Computed values

- Hf2MnIr (space group P4/mmm): r2SCAN meta-GGA bulk modulus 202 GPa
- CuGeO3 (space group P2/m, No. 10): r²SCAN+U+rVV10 bulk modulus 41 GPa; vs observed: CuGeO3 (Pmma): bulk modulus 40 GPa (energy-dispersive synchrotron X-ray diffraction)
- Tb2ZnS4 (space group Pnma, No. 62): r2SCAN meta-GGA bulk modulus 71 GPa
- Sm4Re3Al5 (space group P2_1, No. 4): r2SCAN meta-GGA bulk modulus 105 GPa
- BiAsO4 (space group I41/a): r²SCAN+rVV10 bulk modulus 149 GPa
- Sc6Ti21C26 (space group Fm-3m, No. 225): DFT (PBEsol) bulk modulus 233 GPa
- W17FeSi36 (space group P4/mmm, No. 123): r2SCAN meta-GGA bulk modulus 229 GPa
- LaAgOTe (space group P4/nmm, No. 129): r2SCAN meta-GGA bulk modulus 67 GPa